Computed values

1. InCr3O4Cl4 (Pmm2), 2D form, 1L: LDA+U max. atomic spin moment m_s 2.980 Bohr magnetons
2. WMoO6 (P4mm), point defect Ta_W, site fraction 1/4: GGA-PBEsol cell parameter a 5.325 angstrom, cell length c 3.967 angstrom, average nearest-neighbor distance at the 5-coordinate dopant site 1.936 angstrom, per-atom volume change ΔV/V_0 0.870 %
3. lautite (CuAsS) (Pnma): GGA-PBE cell parameter a 11.43 angstrom, cell parameter along the b axis 3.825 angstrom, cell length c 5.465 angstrom; vs measured: a = 11.347, b = 3.753, c = 5.453 Å (298 K, diffraction, on the paper's own axes)
4. 3R-WS2, 2D form, 2-layer-thick film: PBE+D3(BJ) CBM effective mass 0.65 m_e
5. AgInI4 (P2/m): GGA-PBE m_h* (harmonic average over directions) 0.834 m_e
6. Li2SrGeS4 (I-42m): GGA-PBEsol c44 25.03 GPa, ν_VRH 0.267, speed of sound (longitudinal, polycrystalline) 5.036 km/s, transverse sound velocity v_t of the polycrystalline aggregate 2.839 km/s, Θ_D (elastic) 344.1 K
7. PtS2 (P-3m1), 2D form, 1L: DFT-LDA IP 6.3 eV
8. MgCdI3Cl, sheet: DFT-LDA IP 6.3 eV
9. B2 AgSc (Pm-3m), (110)-oriented surface, 12.0 Å thick: GGA-PBEsol average nearest-neighbor distance 2.861 angstrom, film thickness (nucleus to nucleus) 9.565 angstrom, minimum interatomic distance 2.801 angstrom
10. ScIn2N3 (Cmc21), (100)-oriented surface, 5.3 Å thick: r2SCAN meta-GGA E_surf 1.6 J/m²
11. Cs3BrI2 (Cmmm), (100) surface, 15.7 Å film: PBE0@PBE IP 5.9 eV
12. half-Heusler ZrCoBi, (110)-oriented surface, 4.3 Å thick: SevenNet-0 (machine-learned potential) E_surf 1.1 J/m²
13. PtPdSe2S2 (Pc), 2D form, 1L: rev-vdW-DF2 ΔE_f -0.2 eV/atom
14. AlBN2 (P-4m2), neutral point defect Vac_B, cell size N_atoms = 64: GGA-PBEsol avg. 1NN radial relaxation around the defect (+ outward, − inward) 0.413 angstrom, displacement d_max of the most displaced host atom 0.419 angstrom
15. Rb2CdICl3 (Immm): GGA-PBEsol CBM effective mass 0.48 m_e
16. MgZnO2 (Cm), (010)-oriented surface, 5.0 Å thick: DFT-LDA IP 5.7 eV
17. TlGaTe2 (I4/mcm), (101) surface, 5.3 Å film: LAK IP 5.0 eV
18. Mg2Cd2STe3 (Pmm2), point defect In_Cd (next to 4 Te), site fraction 1/8: DFT-LDA (remark: doubtful) M_tot per cell 0.499 Bohr magnetons, max. atomic spin moment m_s 0.130 Bohr magnetons
19. rock-salt MgTe, (001)-oriented surface, 9.0 Å thick: r2SCAN meta-GGA CBM depth below vacuum 4.2 eV
20. WSi3C4 (P3m1), (11-20) surface, 4.7 Å film: r2SCAN+SOC density of states N(E) averaged over approximately E_F ± 0.2 eV 0.205 states/eV per atom
21. PtPdSi2 (Pmn21), (100)-oriented surface, 5.3 Å thick: GGA-PBEsol (remark: doubtful: it includes the strain energy of another functional's geometry) E_surf 1.6 J/m²
22. NbWGe2Si2 (Cm), (010)-oriented surface, 4.9 Å thick: rev-vdW-DF2 density of states N(E) averaged over approximately E_F ± 0.2 eV 0.539 states/eV per atom
23. Nb3As3IBr2 (Cm): GGA-PBE ρ 6.101 g/cm^3, average nearest-neighbor distance 2.596 angstrom, cell parameter a 19.40 angstrom, cell parameter along the b axis 3.458 angstrom, cell length c 6.416 angstrom, conventional unit cell angle β 92.29 °
24. wurtzite InP (P63mc), (10-10)-oriented surface, 10.7 Å thick: DFT-LDA IP 5.3 eV; vs measured: InP (F-43m): ionisation energy = 5.7 eV (sum of gap and electron affinity)